Simulation summary

At the GGA-PBEsol level, chalcopyrite BeGeN2 (remark: without LO-TO splitting) shows a top optical phonon of 761 cm⁻¹. According to PET-OMAD-S (machine-learned potential), RbKLiRhH6 in P3m1 has a shear modulus (Hill average) of 9.38 GPa, a Young's modulus (Hill average) of 23.69 GPa, an elastic constant C11 of 34.91 GPa, an elastic constant C12 of 11.40 GPa, an elastic constant C13 of -1.05 GPa and an elastic constant C33 of 62.56 GPa. According to GGA-PBEsol, BeCN2 in I-4m2 has a computed smallest direct gap of 3.974 eV. At the GGA-PBEsol level, A15 elemental iron (ε_biax = +2.4% in the (001) plane) (remark: without LO-TO splitting) shows a top optical phonon of 368 cm⁻¹. According to HSE06, Ga3Al4P6Bi in R3m (remark: doubtful: it includes the strain energy of another functional's geometry) has an energy of formation of -0.50 eV per atom. According to PET-MAD-S 1.6 (machine-learned potential), Ba2RhVO6 in Fm-3m has a longitudinal speed of sound in a polycrystal of 6.597 km/s, a transverse speed of sound in a polycrystal of 3.740 km/s and an elastic Debye temperature of 534.6 K. According to OFR2, HfW3C2As2 in P3m1 has a density of states within about 0.2 eV of the Fermi level of 0.462 states/eV per atom. According to GGA-PBEsol, L12 CrPt3 (remark: without LO-TO splitting) has a top optical phonon of 207 cm⁻¹. According to HSE06, Ca2CuPtN in P4/mmm has an elastic constant C44 of 36.03 GPa, a Poisson's ratio (Hill average) of 0.256, a longitudinal speed of sound in a polycrystal of 4.760 km/s, a transverse speed of sound in a polycrystal of 2.727 km/s and an elastic Debye temperature of 344.8 K. According to CHGNet 0.3.0 (machine-learned potential), BN (boron nitride) in F-43m (uniaxially strained by +2.4% along [111]) has a volume of 6.0 Å³ per atom. Experimentally, unstrained BN (F-43m) has a volume of 5.91 Å³/atom (diffraction). According to r²SCAN, AuCu2PS4 in I-42m has a volume of 18.3 Å³ per atom. According to r²SCAN, LaNiCuSi in P-6m2 has an energy of formation of -0.53 eV per atom. At the PET-MAD-S 1.6 (machine-learned potential) level, Sr2SeS2 in C2/m shows an energy of formation of -1.87 eV per atom. At the r²SCAN level, TaWIr10 in C2/m shows a volume of 14.5 Å³ per atom. At the vdW-DF-cx level, Na2ThAs2 in P-3m1 shows a shear modulus (Hill average) of 27.06 GPa, a Young's modulus (Hill average) of 67.44 GPa, an elastic constant C11 of 92.96 GPa, an elastic constant C12 of 29.01 GPa and an elastic constant C13 of 27.28 GPa. According to r²SCAN, KAgZn3SO3 in Cm (remark: doubtful: the cell and its end members may not have kept one structure) has an energy of mixing from KAgZn3O4 and KAgZn3S4 in the Cm structure of 41.75 meV/atom. According to LDA, Ni2CuIn3 in Cmmm has a density of states within about 0.2 eV of the Fermi level of 0.455 states/eV per atom. At the OFR2 level, Al6PAs5 in C222 (+0.75% biaxial strain in the (001) plane) shows a computed band gap of 1.49 eV. At the GGA-PBEsol level, GdTeCl in P4/nmm shows a lowest optical phonon at the zone centre (negative if imaginary) of 63.33 cm⁻¹. At the optB86b-vdW level, Hf4Al2CN in P-3m1 shows a density of states within about 0.2 eV of the Fermi level of 0.368 states/eV per atom. According to r²SCAN, Mg4Nb2Pd3Au3 in I4/mmm has a computed band gap of 0.00 eV. According to GGA-PBEsol, HfRhAs in F-43m (on the lattice of TiRhAs) (remark: doubtful) has a mean electronic relative permittivity of 15.77 and a long-wavelength refractive index (mean over directions) of 3.970. At the GGA-PBEsol level, ZrTiPdPtSi2 in I212121 (remark: doubtful) shows a mean electronic relative permittivity of 18.42 and a long-wavelength refractive index (mean over directions) of 4.292. According to GGA-PBEsol, TaGeSi in I4mm has a computed band gap of 0.00 eV. In experiments on TaGeSi (phase not stated), the band gap is 0 eV (metallic, no gap). At the HSE06 level, Zr2Ru3In in P4/mmm shows a density of states within about 0.2 eV of the Fermi level of 0.325 states/eV per atom. At the HSE06 level, Ag2Al in P-62m shows a volume of 16.7 Å³ per atom. At the GGA-PBEsol level, KAgO2 in Pmmm shows an energy of formation of -0.72 eV per atom. At the r2SCAN+SOC level, Mg2AuSn in P4/mmm shows a mean Fermi velocity of 11.34 10⁵ m/s. According to GGA-PBEsol, Sc4IrAg3 in P4/mmm has an energy of formation of -0.48 eV per atom. According to GGA-PBEsol, ordered Hg0.5Zn0.5Se0.75Te0.25 in C2 has a shear modulus (Hill average) of 19.67 GPa, a Young's modulus (Hill average) of 52.62 GPa, a Poisson's ratio (Hill average) of 0.338, a longitudinal speed of sound in a polycrystal of 3.391 km/s, a transverse speed of sound in a polycrystal of 1.679 km/s and an elastic Debye temperature of 187.8 K. At the MACE-MPA-0 (machine-learned potential) level, Co3Ge2 in R-3m (remark: without LO-TO splitting) shows a top optical phonon of 310 cm⁻¹. According to r²SCAN, SrSnP2O8 in P-3 (remark: without LO-TO splitting) has a top optical phonon of 1179 cm⁻¹.